Computed values

Os8Al4Ge3Si6 [C2/c] / hybrid DFT (HSE06) / calculated energy gap 1.07 eV
NaCa2N [No. 164] / r²SCAN+rVV10 / calculated energy gap 0.00 eV
RbBaP [No. 60] / hybrid DFT (HSE06) / calculated energy gap 2.05 eV
K8Ni3H12Br2 [Pm-3m] / hybrid DFT (HSE06) / calculated energy gap 3.59 eV
Si2B2O7 [No. 31] / hybrid DFT (HSE06) / calculated energy gap 8.18 eV
Sr2HfGeO6 [No. 87] / DFT (r2SCAN) / calculated energy gap 5.25 eV
TlCuCd2As2Se6 [No. 121] / hybrid DFT (HSE06) / calculated energy gap 1.73 eV
trirutile-type Al2TeO6 / hybrid DFT (HSE06) / calculated energy gap 4.41 eV
RuSi [F-43m] / HSEsol / calculated energy gap 0.59 eV [measured: RuSi (P213): band gap 0.26 eV (electrical transport)]
6H-gallium(III) nitride [No. 186] / hybrid DFT (HSE06) / calculated energy gap 3.06 eV [measured: GaN (wurtzite, P63mc): band gap 3.44 eV (300 K)]
GeSb2O5 [No. 36] / hybrid DFT (HSE06) / calculated energy gap 3.62 eV
Al2CTe [No. 33] / r²SCANh / calculated energy gap 2.40 eV
Hg2Zn3Se5 [C2] / r²SCAN+rVV10 / calculated energy gap 0.69 eV
NaLi7Cu4Pb2Sn2 [No. 111] / DFT (r2SCAN) / calculated energy gap 0.00 eV
GeSi2 [P-3m1] / hybrid DFT (HSE06) / calculated energy gap 1.07 eV
Ta2WSi6 [I4/mmm] / r²SCAN+rVV10 / calculated energy gap 0.00 eV